Calculated properties

Crystal, Space group, System, Theory, Remark, Result, experiment
CdInAsTe, Pmn21, Cd vacancy, "the study of a defect (r²SCAN+rVV10, against HSE06's band edges, with one trapped carrier's self-interaction removed)", -, "E_form (mid-gap Fermi level, growth conditions favoring the defect) 1.57 eV", -
SrCa₃N₂F₂, P2/c, -, DD-RSH-CAM, -, bandgap calculated with the DD-RSH-CAM functional 3.71 eV, -
Sr₂₃HgZr₄O₃₂, Amm2, -, r2SCAN, -, E_form -3.07 eV atom⁻¹, -
NaMg3Pt2Ga2, P3m1, -, r2SCAN, -, net spin moment 0.00 Bohr magnetons per atom, -
TlScZr₂Se₆, P3̄1m, -, r2SCAN, -, shear modulus 15 GPa; Young's modulus 38 GPa, -
YBiAl2O6, Pmc21, -, r2SCAN, -, calculated E_gap 3.81 eV, -
Cs3Ag3Sb2, R-3m, -, r²SCAN+rVV10, -, net spin moment 0.00 Bohr magnetons per atom, -
Cd₁₀P₂O₄S₉F₄, I4̄, -, r²SCAN with spin-orbit coupling, -, VBM spin splitting (r2SCAN) 0.000 meV; coefficient of the k-linear term in the valence-band-edge spin splitting calculated with r2SCAN 0.07 eV Å; r2SCAN Rashba fraction of the VBM spin texture 0.00 %; conduction-band-edge spin splitting calculated with r²SCAN 0.000 meV; linear-in-k spin-splitting parameter of the conduction band edge from r²SCAN 0.02 eV Å, -
K₂ScSbSe₄, R3̄m, "neutral scandium vacancy (V_Sc), Sc-rich", r²SCAN+rVV10, -, formation energy E_f 8.03 eV, -
Ag₈Ru₈O₂₇, C222, compare: elements, RPBE, -, RPBE band gap 0.00 eV, -
PdTi₈As₄Te₈, R3m, -, r2SCAN, -, shear modulus 18 GPa; Young's modulus 45 GPa, -
RbPtGa₆(001) slab, P4/mmm, -, r2SCAN, -, electron work function 2.11 eV, -
IrIn₃, Pnma, -, r2SCAN, -, bulk modulus 107 GPa, -
Ni2SiO4, Pnma, -, r2SCAN, -, E_form -1.96 eV atom⁻¹, "formation enthalpy = -1400.8 kJ/mol (orthorhombic, 298 K)"
Mn3Ga7, C2/m, -, r2SCAN, -, net spin moment 0.31 Bohr magnetons per atom, -
ScMoO₄, Pbcn, -, r²SCAN+U, -, calculated density 4.92 g cm⁻³; decomposition energy (negative if stable) 37 meV per atom, -
Hf2Si2SbTe, P4/nmm, -, r²SCAN+rVV10, -, E_form -0.69 eV atom⁻¹, -
MnRh3Ga4, I4/mmm, -, r2SCAN, -, net spin moment 0.00 Bohr magnetons per atom, -
Ba₇Ca₁₆CuBr₄₈, Cm, -, r²SCAN0, the magnetic order is undecided, maximum local moment m_max 0.68 μB; μ_0M_s 0.00 T, -
Cd2In2Te5, C2, -, r²SCAN+rVV10, -, calculated smallest direct gap 1.10 eV, -
CsRbC₂O₄(011) slab, P2₁/c, -, r²SCAN+rVV10, -, specific surface energy 0.34 J/m^2, -
Al13O20, C2/m, compare: mixture, RPBE against the same mixture relaxed again, -, ΔE_RPBE vs. competing-phase mixture 21 meV per atom, -
NiV₂O₆ (nickel metavanadate), Pmma, -, HSE06, -, calculated E_gap 3.22 eV, -
PtVO₄, I4₁md, -, r2SCAN, -, calculated density 8.29 g cm⁻³; decomposition energy (negative if stable) 29 meV per atom; E_coh per atom 5.25 eV atom⁻¹, -
BaLuHO₂, P4/mmm, -, r2SCAN, -, optical dielectric constant calculated with r2SCAN 4.27, -
Ag₂Hg₂SiSe₃S₂, C2, -, evGW0 from r²SCAN, -, Eg^dir (evGW₀) 1.39 eV, -
Sr₂Mn₂O₅, Pbam, -, r²SCAN+U, -, maximum local moment m_max 3.19 μB; μ_0M_s 0.00 T; min(E_non-FM) − EFM -44 meV per magnetic atom, "ordered moment = 3.44 μB (for Mn, 20 K, neutron powder diffraction)"
La₄Ni₃Ir, P3̄m1, -, r2SCAN, -, bulk modulus 35 GPa, -
tetrahedrite-type Cu₁₂Sb₄Se₁₃, -, "element: Cu, temperature: 600, vacancies: 0", "PET-OMat corrected by r²SCAN, by classical dynamics", -, "log Dtr (or upper bound) for Cu in the ideal lattice at T = 600 K -7.12 log₁₀ of cm²/s; Cu diffusion activation energy Ea (pristine crystal, MD with a DFT-corrected MLIP) 0.60 eV", -
CoScCrO₄, Imma, -, HSE06, -, calculated E_gap 3.62 eV, -
RhSn₁₀Ge₄SbO₃₂, Cm, -, HSE06, -, calculated E_gap 1.71 eV, -
Cd3Zn7Al4Se15, Cm, -, HSE06, -, calculated E_gap 2.67 eV, -